First-principles data

With r2SCAN meta-GGA, we obtain for TaB (space group Cmcm) (remark: not checked against measurements) an e-ph coupling constant of 0.253, a transport electron-phonon coupling constant λ_tr along a of 0.246, a transport electron-phonon coupling constant λ_tr along b of 0.254, a c-axis transport electron–phonon coupling constant of 0.247 and a logarithmic average phonon frequency ω_log of 29.2 meV.
Calculations on B₂Co₂Y (space group I4/mmm) with RPBE (remark: not checked against measurements) yield an e-ph coupling constant of 0.222, a transport electron-phonon coupling constant λ_tr along a of 0.219, a c-axis transport electron–phonon coupling constant of 0.246 and a logarithmic average phonon frequency ω_log of 30.6 meV.
With r²SCAN with spin–orbit coupling, we obtain for rock-salt CNb (remark: not checked against measurements) an e-ph coupling constant of 1.05, a transport e-ph coupling strength λ_tr of 1.45 and a logarithmic average phonon frequency ω_log of 23.8 meV. As measured, it has an electron–phonon coupling constant of 0.6 (rock salt, powder, by McMillan's formula, specific heat and Tc with McMillan formula).
With r2SCAN meta-GGA, we obtain for LiPd2Sn (space group Fm-3m) (remark: not checked against measurements; the phonons aren't converged; the lattice has imaginary phonons at 295 K in one or more functionals) an e-ph coupling constant of 0.450, a transport e-ph coupling strength λ_tr of 0.513 and a logarithmic average phonon frequency ω_log of 8.58 meV.
With DFT (PBEsol), we obtain for LiRhIn2 (space group Fm-3m) (remark: not checked against measurements) an e-ph coupling constant of 0.348, a transport e-ph coupling strength λ_tr of 0.358 and a logarithmic average phonon frequency ω_log of 11.6 meV.
Calculations on FeB-type HfSi with r²SCAN with spin–orbit coupling (remark: not checked against measurements) yield an e-ph coupling constant of 0.137, a transport electron-phonon coupling constant λ_tr along a of 0.137, a transport electron-phonon coupling constant λ_tr along b of 0.140, a c-axis transport electron–phonon coupling constant of 0.134 and a logarithmic average phonon frequency ω_log of 20.8 meV.
With r²SCAN with spin–orbit coupling, we obtain for AlAu (space group P2₁/m) (remark: not checked against measurements) an e-ph coupling constant of 0.473, a xx transport coupling constant λ_tr, with x parallel to a of 0.461, a yy component of the transport electron-phonon coupling constant λ_tr (along b) of 0.548, a zz component of the transport electron-phonon coupling constant λ_tr of 0.514 and a logarithmic average phonon frequency ω_log of 9.07 meV.
Calculations on CrB-type CaSi with RPBE (remark: not checked against measurements) yield an e-ph coupling constant of 0.263, a transport electron-phonon coupling constant λ_tr along a of 0.299, a transport electron-phonon coupling constant λ_tr along b of 0.247, a c-axis transport electron–phonon coupling constant of 0.270 and a logarithmic average phonon frequency ω_log of 22.2 meV.
With RPBE, we obtain for PtCd (space group P4/mmm) (remark: not checked against measurements) an e-ph coupling constant of 0.174, a transport electron-phonon coupling constant λ_tr along a of 0.200, a c-axis transport electron–phonon coupling constant of 0.172 and a logarithmic average phonon frequency ω_log of 8.49 meV.
Calculations on hexagonal Laves phase Ru₂Sc with r2SCAN meta-GGA (remark: not checked against measurements) yield an e-ph coupling constant of 0.947, a transport electron-phonon coupling constant λ_tr along a of 0.898, a c-axis transport electron–phonon coupling constant of 0.932 and a logarithmic average phonon frequency ω_log of 14.9 meV.
Calculations on ThCr2Si2-type Ir₂Si₂Y with RPBE (remark: not checked against measurements) yield an e-ph coupling constant of 0.335, a transport electron-phonon coupling constant λ_tr along a of 0.365, a c-axis transport electron–phonon coupling constant of 0.328 and a logarithmic average phonon frequency ω_log of 19.2 meV.
Calculations on In₂LiRu (space group Fm3̄m) with DFT (PBEsol) (remark: not checked against measurements) yield an e-ph coupling constant of 0.309, a transport e-ph coupling strength λ_tr of 0.320 and a logarithmic average phonon frequency ω_log of 12.1 meV.
Calculations on Rh₃V (space group Pm3̄m) with RPBE (remark: not checked against measurements) yield an e-ph coupling constant of 0.301, a transport e-ph coupling strength λ_tr of 0.307 and a logarithmic average phonon frequency ω_log of 19.6 meV.
With RPBE, we obtain for PSn (space group I4mm) (remark: not checked against measurements) an e-ph coupling constant of 0.412, a transport electron-phonon coupling constant λ_tr along a of 0.484, a c-axis transport electron–phonon coupling constant of 0.413 and a logarithmic average phonon frequency ω_log of 16.4 meV.
Calculations on B2 AlSc with DFT (PBEsol) (remark: not checked against measurements) yield an e-ph coupling constant of 0.167, a transport e-ph coupling strength λ_tr of 0.187 and a logarithmic average phonon frequency ω_log of 18.4 meV.
Calculations on BRh (space group P6₃/mmc) with RPBE (remark: not checked against measurements) yield an e-ph coupling constant of 0.163, a transport electron-phonon coupling constant λ_tr along a of 0.183, a c-axis transport electron–phonon coupling constant of 0.156 and a logarithmic average phonon frequency ω_log of 22.9 meV.
Calculations on Pd5ZnP (space group P4/mmm) with RPBE (remark: not checked against measurements) yield an e-ph coupling constant of 0.224, a transport electron-phonon coupling constant λ_tr along a of 0.230, a c-axis transport electron–phonon coupling constant of 0.239 and a logarithmic average phonon frequency ω_log of 12.3 meV.
With RPBE, we obtain for Pt₈Ti (space group I4/mmm) (remark: not checked against measurements) an e-ph coupling constant of 0.345, a transport electron-phonon coupling constant λ_tr along a of 0.365, a c-axis transport electron–phonon coupling constant of 0.375 and a logarithmic average phonon frequency ω_log of 11.7 meV.
With r2SCAN meta-GGA, we obtain for RuSb (space group Pnma) (remark: not checked against measurements) an e-ph coupling constant of 0.718, a transport electron-phonon coupling constant λ_tr along a of 0.965, a transport electron-phonon coupling constant λ_tr along b of 0.699, a c-axis transport electron–phonon coupling constant of 0.913 and a logarithmic average phonon frequency ω_log of 11.1 meV.
Calculations on ZrNi2Al5 (space group I4/mmm) with RPBE (remark: not checked against measurements) yield an e-ph coupling constant of 0.206, a transport electron-phonon coupling constant λ_tr along a of 0.238, a c-axis transport electron–phonon coupling constant of 0.198 and a logarithmic average phonon frequency ω_log of 21.8 meV.
Calculations on AgLi₂Sn (space group F4̄3m) with RPBE (remark: not checked against measurements) yield an e-ph coupling constant of 0.390, a transport e-ph coupling strength λ_tr of 0.374 and a logarithmic average phonon frequency ω_log of 11.5 meV.
Calculations on Ni₂Si₂Zr (space group I4/mmm) with r2SCAN meta-GGA (remark: not checked against measurements) yield an e-ph coupling constant of 0.299, a transport electron-phonon coupling constant λ_tr along a of 0.326, a c-axis transport electron–phonon coupling constant of 0.334 and a logarithmic average phonon frequency ω_log of 21.5 meV.
Calculations on L12 HfRh₃ with r2SCAN meta-GGA (remark: not checked against measurements) yield an e-ph coupling constant of 0.375, a transport e-ph coupling strength λ_tr of 0.372 and a logarithmic average phonon frequency ω_log of 17.7 meV.
Calculations on BePd₂ (space group I4/mmm) with RPBE (remark: not checked against measurements) yield an e-ph coupling constant of 0.166, a transport electron-phonon coupling constant λ_tr along a of 0.147, a c-axis transport electron–phonon coupling constant of 0.181 and a logarithmic average phonon frequency ω_log of 19.0 meV.